DFT results

crystal, symmetry, system, measured, method, remark, result
HgBeF4, No. 88, temperature: 300, -, "Boltzmann equation in PET-MAD, on a structure that the potential relaxed and DFT didn't", -, "mean lattice thermal conductivity at 300 K by the Boltzmann equation in a learned potential 2.02 W/(m K); lattice thermal conductivity in its best direction at 300 K by the Boltzmann equation in a learned potential 2.41 W/(m K); lattice thermal conductivity in its worst direction at 300 K by the Boltzmann equation in a learned potential 1.25 W/(m K); ratio of the best direction's lattice thermal conductivity to the worst's at 300 K by the Boltzmann equation in a learned potential 1.94; mean lattice thermal conductivity with one isotope of each element at 300 K by the Boltzmann equation in a learned potential 2.03 W/(m K); mean width of the phonons, as a share of their frequency, at 300 K by the Boltzmann equation in a learned potential 4.2 %"
Sr3CrN3, No. 176, -, -, DFT (r2SCAN), -, formation energy -0.98 eV per atom
KTlTe3, No. 44, -, -, hybrid DFT (HSE06), -, calculated band gap 1.08 eV
Al2TeSe4, No. 87, -, -, "HSE06, on the structure from r²SCAN+rVV10, of the electrons alone", -, refractive index in HSE06 2.811; birefringence in HSE06 0.631
NdTaO4, P21/c, -, "NdTaO4 (M-type fergusonite, I2/a, C2/c): static permittivity = 18.7 (ceramic, 300 K, infrared reflectivity fit)", DFT (PBEsol), -, static dielectric constant 38.4
BaLa3Bi4, No. 221, -, -, DFT (PBEsol), -, "logarithmic mean energy of the phonons that couple, with spin-orbit coupling 8.9 meV; product of λ and the phonons' mean square energy, with spin-orbit coupling 33 meV²"
K2CuP, No. 63, "temperature: 600, doping: 21", -, DFT (r2SCAN), -, conductivity mass with 10²¹ electrons per cm³ at 600 K 0.71 mₑ; complexity factor with 10²¹ electrons per cm³ at 600 K 1.5; peak power factor with electrons at 600 K for 10 fs along the best axis 24.8 μW/(cm K²); conductivity mass with 10²¹ holes per cm³ at 600 K 4.92 mₑ; complexity factor with 10²¹ holes per cm³ at 600 K 0.8; peak power factor with holes at 600 K for 10 fs along the best axis 50.8 μW/(cm K²)
BiPtS, P213, -, -, "r²SCAN, for the best-conducting or the mean polarisation", above a zero of ε1 at 0.33 eV that is too damped to count, energy of the lowest plasmon for the best-conducting or the mean polarisation 18.99 eV
ZnSe6, No. 5, -, -, DFT (r2SCAN), -, formation energy -0.15 eV per atom
BaGaSnH, No. 164, -, -, DFT (r2SCAN), -, volume 24.3 Å³ per atom
ThBiAs, No. 129, -, -, r²SCAN+rVV10, -, volume 27.8 Å³ per atom
tellurium(IV) oxide, No. 19, -, volume = 15.23 Å³/atom (diffraction), r²SCAN+rVV10, -, volume 14.5 Å³ per atom
Na3LuF6, No. 146, -, -, DFT (r2SCAN), -, static dielectric constant 5.2
PbSnI4, No. 156, -, -, rev-vdW-DF2, -, formation energy -0.53 eV per atom
LuRh6Ge4, No. 187, -, -, "a learned potential, on slabs that it relaxed and DFT didn't", -, "mean surface energy of the equilibrium shape, from slabs that a learned potential relaxed and DFT didn't 2.15 J/m²; share of the equilibrium shape on its main form of face, from slabs that a learned potential relaxed and DFT didn't 49 %; flatness of the equilibrium shape, from slabs that a learned potential relaxed and DFT didn't 1.05; elongation of the equilibrium shape, from slabs that a learned potential relaxed and DFT didn't 1; sphericity of the equilibrium shape, from slabs that a learned potential relaxed and DFT didn't 0.97"
TiAl2Si, No. 119, -, -, DFT (PBEsol), -, volume 14.5 Å³ per atom